Simulation summary

compound; space group; system; lab value; functional; remark; highest zone-center phonon frequency [cm⁻¹]
Sn3Se4; Pbam; -; -; HISS; "doubtful: it relaxed to a cell whose proportions differ from the given one's by over 8%; without LO-TO splitting"; 224
Ba2CaZn3O3S3; R3; -3% biaxial strain in the (0001) plane; -; PBEsol; without LO-TO splitting; 543
LaPbSbO6; P312; -; -; r²SCAN; without LO-TO splitting; 658
TiNbAl6; P4/mmm; -; -; HSE06; without LO-TO splitting; 361
PbCl2; P21/m; +1.5% biaxial strain in the (100) plane, other dimensions held; -; HSE06; without LO-TO splitting; 184
NiCu2Sn2; P-6m2; -; -; HSE12s; without LO-TO splitting; 232
SrZnAs; C2/m; same cell size and shape as SrZnP; -; PBEsol; without LO-TO splitting; 215
Ruddlesden-Popper Sr2TiO4; I4/mmm; +3% shear strain between [100] and [001]; unstrained Sr2TiO4 (I4/mmm): highest zone-centre phonon 578 cm⁻¹ (powder, Raman); PBEsol; without LO-TO splitting; 558
ordered WTiS3.5Se0.5; P3m1; (0001) biaxial strain, ε∥ = +3%, ε⊥ = 0; -; rVV10; without LO-TO splitting; 389
Cd4SnSe5; I4/mmm; under uniaxial strain of +2% in the [110] direction; -; r²SCAN; without LO-TO splitting; 168
D022 TaAl3; I4/mmm; +2.25% shear strain between [100] and [001]; -; r²SCAN; without LO-TO splitting; 369
Co3ZnAl2; P4/mmm; -; -; PET-OMat-S (machine-learned potential); without LO-TO splitting; 385
Al2CS; I-42d; -; -; PBEsol; without LO-TO splitting; 760
TlMgZnBO3Br2; R3; -; -; SevenNet-l3i5 (machine-learned potential); without LO-TO splitting; 1208
SrScS2Cl; C2/m; -; -; PET-MAD-S 1.6 (machine-learned potential); without LO-TO splitting; 341
L12 Cu3Ag; Pm-3m; -; -; PBEsol; without LO-TO splitting; 232
Mg2Hg4Se5S; Cm; -; -; SevenNet-l3i5 (machine-learned potential); without LO-TO splitting; 311
K3AlP2; Ibam; (001) biaxial strain, ε∥ = +2.4%, ε⊥ = 0; -; PBEsol; without LO-TO splitting; 362
ordered BCl0.5Br2.5; Pm; at 8 GPa; -; HSE06+D3; without LO-TO splitting; 938
CaMg2NBi; P4/mmm; -; -; PBEsol; without LO-TO splitting; 373
K3ScCl6; R-3; -; -; PBEsol; without LO-TO splitting; 286
SrGaN; P4/nmm; -1% uniaxial strain along [100]; -; MACE-MPA-0 (machine-learned potential); without LO-TO splitting; 615
Sn2PtSe6; P-31m; -; -; r2SCAN+rVV10; without LO-TO splitting; 238
CdHgZn2S4; Cm; -; -; Stillinger-Weber (force field); without LO-TO splitting; 448
CuHg2InTe4; Cm; +2.4% (010) biaxial strain; -; MACE-MPA-0 (machine-learned potential); without LO-TO splitting; 147
Hf2Ti2CN3; Cmmm; -; -; MACE-MPA-0 (machine-learned potential); without LO-TO splitting; 681
Cs4Sn3PbSb4; P3m1; -2.4% (10-10) biaxial strain; -; SevenNet-0 (machine-learned potential); without LO-TO splitting; 133
BaYCuSe3; Cmcm; -3% biaxial strain in the (001) plane, other dimensions held; -; r²SCAN; without LO-TO splitting; 216
La5Ag; P4/mmm; +2% (110) biaxial strain; -; PBEsol; without LO-TO splitting; 102
Y2AsN; P4/mmm; at 2.5 GPa; -; PBEsol; without LO-TO splitting; 304
RbF2; I4/mmm; same cell size and shape as CsF2; -; r²SCAN; without LO-TO splitting; 426
α-oxygen (O); -; at 1.5 GPa; -; PBEsol+D3(BJ); without LO-TO splitting; 1607